revPBE gives alpha-bismuth triborate (C2) (remark: it relaxed far from the starting structure) a ΔHf of -2.02 eV per atom.
HSE06+D3 gives orthorhombic beryllium silicon nitride (Pna2_1) an atomic volume of 8.1 Å3/atom. In the lab, it shows a volume of 8.36 Å³/atom (diffraction).
HSE06+D3 gives Ag2PdO2 (Immm) a calculated min. direct gap of 2.33 eV.
LDA, Reuss's bound, as under hydrostatic pressure predicts that smithsonite (zinc carbonate) (R-3c) has a K0 of 144 GPa. Measurements on it find a bulk modulus of 124 GPa.
optB86b-vdW gives Nb2CAs MAX phase a ΔHf of -0.72 eV per atom.
B3LYP predicts that hafnium germanate (HfGeO4) (I4_1/a) has a ΔHf of -2.75 eV per atom.
HSE06 predicts that half-Heusler LuPtBi has a cell length a of 6.621 Å. When LuPtBi (F-43m) is measured, a = 6.58 Å (half-Heusler (MgAgAs type), single crystal, X-ray diffraction).
r²SCANh predicts that double perovskite barium nickel tungstate has a cell length a of 8.058 Å. In the lab, it shows a = 8.067 Å (powder XRD).